[vdW-DF-C09] HfPd4Zn (space group F-43m): volume = 16.0 Å^3/atom
[r2SCAN+rVV10] CdBe7S5Se3 (space group P3m1): volume = 16.6 Å^3/atom
[HSE] matlockite-type BaFCl (space group P4/nmm): theoretical Eg = 6.82 eV
[r²SCAN] CaHgPH (space group R-3m): stiffness matrix element C33 = 86.30 GPa, stiffness matrix element C44 = 36.42 GPa, VRH Poisson's ratio = 0.234, polycrystalline longitudinal sound velocity = 4.213 km/s, transverse sound velocity vt of the polycrystalline aggregate = 2.481 km/s, Debye temperature from elastic constants = 307.6 K
[MACE-MPA-0 (machine-learned potential)] LaCuO3 (space group R-3c), -1% biaxial strain in the (0001) plane: volume = 11.7 Å^3/atom; vs measured: unstrained LaCuO3 (R-3c): volume 11.54 Å³/atom (diffraction)
[GGA-PBEsol] IrNi5CuAg (space group Immm): formation enthalpy = 0.15 eV/atom
[PET-MAD-S 1.6 (machine-learned potential)] CuAgCdSiSe2Te2 (space group P1) (remark: without LO-TO splitting): highest optical phonon frequency at Γ = 375 cm^-1
[HSE] Pb3MgO (space group Pm-3m): Voigt–Reuss–Hill shear modulus = 8.46 GPa, VRH Young's modulus = 24.11 GPa, stiffness matrix element C11 = 92.34 GPa, stiffness matrix element C12 = 34.61 GPa, stiffness matrix element C44 = 2.47 GPa, VRH Poisson's ratio = 0.425